DFT results

InSnBi (space group I4mm); SCAN+rVV10 (remark: doubtful: it relaxed to a cell whose proportions differ from the given one's by over 8%); density of states within about 0.2 eV of the Fermi energy 0.529 states/eV per atom; mean Fermi speed 10.74 10⁵ m/s
Ba2 Ga1 Se1 (space group Cmcm, no. 63), under +4.5% shear between [100] and [001]; r2SCAN meta-GGA; density of states within about 0.2 eV of the Fermi energy 0.609 states/eV per atom; E(ε) − E(0) 6.252 meV atom⁻¹; shear stress τ 1.200 GPa
IrRh2Co2Pt3 (space group Fmmm); SOGGA; density of states within about 0.2 eV of the Fermi energy 1.206 states/eV per atom; spin polarization near E$_F$ -25.27 %; max. atomic spin moment m$_s$ 1.809 μB
Al4 Co2 Ni1 Ru1 (space group P4/mmm, no. 123); r2SCAN meta-GGA; density of states within about 0.2 eV of the Fermi energy 0.289 states/eV per atom; spin polarization near E$_F$ 18.08 %; max. atomic spin moment m$_s$ 0.616 μB
Cd1 Hg1 Te3 Zn1 (space group I4mm, no. 107), at p = 1 GPa; AM05; density of states within about 0.2 eV of the Fermi energy 0.462 states/eV per atom
Ir2 Ni1 (space group P-3m1, no. 164), (11-20) in-plane biaxial strain of +1.5%, no out-of-plane cell relaxation; r²SCAN+rVV10; density of states within about 0.2 eV of the Fermi energy 1.221 states/eV per atom; mean Fermi speed 4.136 10⁵ m/s; E(ε) − E(0) 13.90 meV atom⁻¹; average in-plane normal stress (+ tensile, − compressive) 10.97 GPa
Al1 Cd4 Ga1 Pd2 (space group P-6m2, no. 187), -1.2% isotropic strain within the (0001) plane; HSE06 hybrid DFT; density of states within about 0.2 eV of the Fermi energy 0.176 states/eV per atom
B1 Co2 (space group I4/mcm, no. 140), +2.4% isotropic strain within the (001) plane; DFT-LDA; density of states within about 0.2 eV of the Fermi energy 1.235 states/eV per atom; spin polarization near E$_F$ -47.63 %; max. atomic spin moment m$_s$ 0.787 μB; E$_{MAE}$ (easy axis > 0) -0.057 meV atom⁻¹; uniaxial magnetocrystalline anisotropy constant K$_u$ (positive for easy axis) -1.100 MJ/m³; μ$_{orb}$ of the most magnetic element 0.027 μB; vs expt.: unstrained B1 Co2 (I4/mcm): ordered moment 0.81 μB (single crystal, for Co, magnetometry)
Bi2 Ga1 Sn1 (space group Fm-3m, no. 225); LDA (VWN); density of states within about 0.2 eV of the Fermi energy 0.662 states/eV per atom
GeSi7C2 (space group Imm2); HSE06 hybrid DFT; density of states within about 0.2 eV of the Fermi energy 0.043 states/eV per atom
Ca1 O6 P1 Pd1 (space group P312, no. 149); r2SCAN meta-GGA (remark: doubtful: the average over energy may be far from the value at the Fermi level itself, and can even change the other way); density of states within about 0.2 eV of the Fermi energy 0.659 states/eV per atom
Se4 Sn1 Ta2 (space group Imm2, no. 44), (100) in-plane biaxial strain of +3.6%, no out-of-plane cell relaxation; SOGGA; density of states within about 0.2 eV of the Fermi energy 0.378 states/eV per atom
PtNi7 (space group P-6m2); r2SCAN meta-GGA; density of states within about 0.2 eV of the Fermi energy 1.414 states/eV per atom; spin polarization near E$_F$ -78.69 %; max. atomic spin moment m$_s$ 0.822 μB
Zr3Co2Cu (space group P4/mmm); DFT (PBEsol); density of states within about 0.2 eV of the Fermi energy 0.991 states/eV per atom
Gd1 Sc1 Si1 (space group I4/mmm, no. 139), +3% isotropic strain within the (001) plane; DFT (PBEsol); density of states within about 0.2 eV of the Fermi energy 0.904 states/eV per atom; spin polarization near E$_F$ 12.48 %; max. atomic spin moment m$_s$ 6.979 μB; E(ε) − E(0) 18.06 meV atom⁻¹; average in-plane normal stress (+ tensile, − compressive) 4.203 GPa
SrAuSi2 (space group Cmcm); r2SCAN meta-GGA; density of states within about 0.2 eV of the Fermi energy 0.339 states/eV per atom